Calculated properties

In experiments on Sb2Te3 (R-3m), a = 4.25, c = 30.4 Å (tetradymite type, hexagonal axes). According to r2SCAN+D3(BJ), rhombohedral diantimony tritelluride (R-3m) has a lattice constant a of 4.282 Å.
At the DFT-PBE level, HfTi2N3 (P-3m1) shows a lattice constant a of 3.094 Å, a lattice constant c of 7.486 Å, a density of 8.463 g/cm³, a mean distance to the nearest neighbour of 2.166 Å and a shortest distance between two atoms of 2.138 Å.
At the DFT-PBEsol level, MgZnTe2 (P-4m2) shows a lattice constant a of 4.398 Å and a lattice constant c of 6.328 Å.
According to DFT (r2SCAN), a vanadium-for-Cr substitution in CrWCN (Pmm2) (12.5% V) has a lattice constant a of 2.739 Å, a lattice constant b of 2.812 Å, a lattice constant c of 4.838 Å, a mean distance from the doped site to its 6 nearest neighbours of 2.112 Å and a change in volume per atom of 0.415 %.
At the DFT-PBE level, Ga5AlN6 (Cm) shows a lattice constant a of 11.80 Å, a lattice constant b of 3.203 Å and a lattice constant c of 7.611 Å.
Experiment gives FeI2 (P-3m1) a = 4.048, c = 6.764 Å (CdI2 type). According to rev-vdW-DF2, iron diiodide (FeI2) (P-3m1) has a lattice constant a of 3.960 Å and a lattice constant c of 6.629 Å.
According to DFT (r2SCAN), YTaSi2 (Pmc21) has a lattice constant a of 3.805 Å, a lattice constant b of 5.346 Å and a lattice constant c of 7.003 Å.
Experiment gives Co0.4989Al0.4989 (alloy, B2, Pm-3m) a density of 6000 kg/m³, or 6 g/cm³ (polycrystal). According to DFT-PBEsol, CoAl (R-3m) has a lattice constant a of 2.683 Å, a lattice constant c of 11.57 Å, a density of 5.931 g/cm³, a mean distance to the nearest neighbour of 2.474 Å and a shortest distance between two atoms of 2.474 Å.
As measured, LuS (Fm-3m) has a = 5.35 Å (cubic). According to DFT-PBEsol, rock-salt lutetium monosulfide has a lattice constant a of 5.307 Å, a density of 9.199 g/cm³, a mean distance to the nearest neighbour of 2.654 Å and a shortest distance between two atoms of 2.654 Å.
At the DFT-PBEsol level, a N-for-O substitution (site 2 of 3) in GeSi2O6 (C2) (16.7% N) shows a lattice constant a of 8.844 Å, a lattice constant b of 4.878 Å, a lattice constant c of 5.502 Å, a mean distance from the doped site to its 2 nearest neighbours of 1.767 Å and a change in volume per atom of 1.073 %.
According to DFT-PBEsol, SiO2 (P1) has a lattice constant a of 4.949 Å, a lattice constant b of 7.131 Å and a lattice constant c of 7.139 Å.
At the DFT-PBE level, Al substituting for Hg in CdHgTe2 (P3m1) (11.1% Al) shows a lattice constant a of 4.696 Å, a lattice constant c of 7.600 Å, a mean distance from the doped site to its 4 nearest neighbours of 2.689 Å and a change in volume per atom of -0.192 %.
According to DFT-PBEsol, a Li-for-Cu substitution in CuMnO2 (P-1) (1 in 8) has a lattice constant a of 2.842 Å, a lattice constant b of 3.087 Å, a lattice constant c of 5.847 Å, a mean distance from the doped site to its 2 nearest neighbours of 1.822 Å and a change in volume per atom of 0.121 %.
At the DFT-PBEsol level, C substituting for P in rock-salt InP (Fm-3m) (1 in 16) shows a lattice constant a of 5.440 Å, a mean distance from the doped site to its 6 nearest neighbours of 2.510 Å and a change in volume per atom of -0.872 %.
At the PBE+D3(BJ) level, HfSSe (R3m) shows a lattice constant a of 3.562 Å, a lattice constant c of 18.56 Å, a density of 7.073 g/cm³, a mean distance to the nearest neighbour of 2.595 Å and a mean spacing of the layers of 6.185 Å.
At the r2SCAN+D3(BJ) level, Cl substituting for Se (site 1 of 4) in W2MoReSe8 (Pmm2) (1 in 16) shows a lattice constant a of 3.259 Å, a lattice constant b of 13.03 Å, a lattice constant c of 5.710 Å, a mean distance from the doped site to its 3 nearest neighbours of 2.503 Å and a change in volume per atom of -1.235 %.
In experiments on GeSSe (β), the density is 3.6 g/cm³ (phase obtained by shock compression). According to PBE+D3(BJ), GeSSe (P3m1) has a lattice constant a of 3.509 Å, a lattice constant c of 5.823 Å, a density of 4.912 g/cm³, a mean distance to the nearest neighbour of 2.479 Å and a mean spacing of the layers of 5.823 Å.
At the DFT-PBE level, Ga2AlAs3 (Imm2) shows a lattice constant a of 4.076 Å, a lattice constant b of 12.21 Å and a lattice constant c of 5.750 Å.
According to rVV10, MoWTe4 (C2/m) has a lattice constant a of 29.14 Å, a lattice constant b of 3.599 Å, a lattice constant c of 6.235 Å, a density of 8.219 g/cm³, a mean distance to the nearest neighbour of 2.766 Å and a β of the conventional cell of 102.3 °.
According to DFT-PBEsol, a C-for-N substitution (site 2 of 3) in Ga2Al2N3As (Pm) (8.33% C) has a lattice constant a of 5.509 Å, a lattice constant b of 3.274 Å, a lattice constant c of 5.916 Å, a mean distance from the doped site to its 4 nearest neighbours of 2.007 Å and a change in volume per atom of -0.166 %.
Experiment gives Bi2O2Te (I4/mmm) a = 3.98, c = 12.7 Å (tetragonal layered). According to DFT (r2SCAN), bismuth oxytelluride (Bi2O2Te) (I4/mmm) has a lattice constant a of 3.992 Å and a lattice constant c of 12.79 Å.
According to DFT-PBEsol, Fe4SbAs (P4mm) has a lattice constant a of 3.732 Å and a lattice constant c of 5.858 Å.
According to DFT-PBE, NiCu5 (C2/m) has a lattice constant a of 8.016 Å, a lattice constant b of 3.616 Å, a lattice constant c of 5.085 Å, a density of 8.918 g/cm³, a mean distance to the nearest neighbour of 2.531 Å and a β of the conventional cell of 108.0 °.
In the lab, EuB6 (Pm-3m) shows a = 4.178 Å (CaB6 type, 300 K). According to DFT-PBEsol, europium hexaboride (EuB6) (Pm-3m) has a lattice constant a of 4.128 Å.